Computed values

orthorhombic ordered HgSn₀.₅Si₀.₂₅Ge₀.₂₅As₂ (space group Amm2)
functional: PET-MAD-S 1.6 (machine-learned potential)
cell volume per atom: 27 Å^3/atom

W (space group Pm-3n)
functional: PET-MAD-S 1.6 (machine-learned potential)
cell volume per atom: 16 Å^3/atom
lab value: volume = 16.42 Å³/atom (diffraction)

orthorhombic Cr₅Fe₃ (space group Cmmm)
functional: r2SCAN+rVV10
cell volume per atom: 11 Å^3/atom

Hf5ZrZn2P2 (space group Cm)
functional: GAM
remark: doubtful: it relaxed to a cell whose proportions differ from the given one's by over 8%
cell volume per atom: 19 Å^3/atom

monoclinic ordered AlAs₀.₇₅Sb₀.₂₅ (space group Pm)
functional: GGA-PBEsol
cell volume per atom: 24 Å^3/atom

monoclinic Ga₂Al₃BSb₂As₄ (space group Cm)
functional: GGA-PBEsol
cell volume per atom: 23 Å^3/atom

RbIF (space group I4/mmm)
functional: PET-MAD-S 1.6 (machine-learned potential)
cell volume per atom: 30 Å^3/atom

rhombohedral ordered PdSe₁.₂₅S₀.₇₅ (space group R3)
functional: MACE-MPA-0 (machine-learned potential)
cell volume per atom: 19 Å^3/atom

Cs2HgClBr3 (space group Immm)
functional: GGA-PBEsol
cell volume per atom: 37 Å^3/atom

tetragonal Ti₃Ag₄ (space group I4/mmm)
functional: r²SCAN
cell volume per atom: 17 Å^3/atom

rhombohedral ordered NiTe₀.₅Se₁.₅ (space group R-3m)
functional: r2SCAN+rVV10
cell volume per atom: 20 Å^3/atom

orthorhombic TaIr (space group Pmma)
functional: MACE-MPA-0 (machine-learned potential)
cell volume per atom: 16 Å^3/atom
lab value: volume = 15.47 Å³/atom (diffraction)

La2CdZnSbPO2 (space group I212121)
functional: MACE-MPA-0 (machine-learned potential)
cell volume per atom: 21 Å^3/atom

cubic RuSeTe (space group P2₁3)
functional: GGA-PBEsol
cell volume per atom: 19 Å^3/atom

Hg2Zn3SeS3Te (space group Pm)
functional: PET-OMAD-S (machine-learned potential)
cell volume per atom: 24 Å^3/atom

orthorhombic PdPtF₈ (space group Imm2)
functional: SevenNet-0 (machine-learned potential)
cell volume per atom: 14 Å^3/atom

trigonal Ca₆Sb₅P (space group P31m)
functional: r²SCAN
cell volume per atom: 31 Å^3/atom

Pb4CdSe2STe2 (space group Cm)
functional: SevenNet-0 (machine-learned potential)
cell volume per atom: 30 Å^3/atom

tetragonal SrMg₆AlIn (space group P4mm)
functional: WC
cell volume per atom: 25 Å^3/atom

Ba2Ag (space group Pnma)
functional: r²SCAN
cell volume per atom: 47 Å^3/atom

Ba2ScO4 (space group I4/mmm)
functional: MACE-MPA-0 (machine-learned potential)
cell volume per atom: 17 Å^3/atom

hexagonal Sr₂Zn₆Ga₃ (space group P-62m)
functional: MACE-MPA-0 (machine-learned potential)
cell volume per atom: 21 Å^3/atom

orthorhombic Zr₂TiGeO₈ (space group Cmmm)
functional: GGA-PBEsol
cell volume per atom: 11 Å^3/atom

CdTiTeO6 (space group P312)
functional: GGA-PBEsol
cell volume per atom: 12 Å^3/atom